DFT results

We ran HISS+SOC on tetragonal CsK4CuO2S (space group #123) (on the lattice of RbK4CuO2S) (remark: without LO-TO splitting) and found that its maximum zone-center phonon frequency (no LO-TO splitting) is 687 cm-1.
We ran PBEsol on chalcopyrite-type CuPN2 (remark: without LO-TO splitting) and found that its maximum zone-center phonon frequency (no LO-TO splitting) is 980 cm-1.
When tetragonal Hg3SSe2 (space group #119) is calculated with LDA (remark: without LO-TO splitting), the maximum zone-center phonon frequency (no LO-TO splitting) is 240 cm-1.
We ran BEEF-vdW on tetragonal MgAl (space group #123) (remark: without LO-TO splitting) and found that its maximum zone-center phonon frequency (no LO-TO splitting) is 280 cm-1.
We ran PBEsol on Ta2W (space group P4/nmm) (remark: without LO-TO splitting) and found that its maximum zone-center phonon frequency (no LO-TO splitting) is 196 cm-1.
We ran r2SCAN+D3(BJ) on antifluorite Li2O (+6.75% shear strain between [001] and [110]) (remark: without LO-TO splitting) and found that its maximum zone-center phonon frequency (no LO-TO splitting) is 576 cm-1. Experiment gives unstrained Li2O (antifluorite, Fm-3m) a highest zone-centre phonon of 520 cm⁻¹ (powder, Raman spectroscopy).
When tetragonal Cu2InAlSe4 (space group #82) is calculated with PET-OMAD-S (machine-learned potential) (remark: without LO-TO splitting), the maximum zone-center phonon frequency (no LO-TO splitting) is 334 cm-1.
When Ba2MnTeO6 (space group Fm-3m) (-0.75% biaxial strain in the (001) plane) is calculated with r²SCAN (remark: not the ground state; without LO-TO splitting), the maximum zone-center phonon frequency (no LO-TO splitting) is 664 cm-1.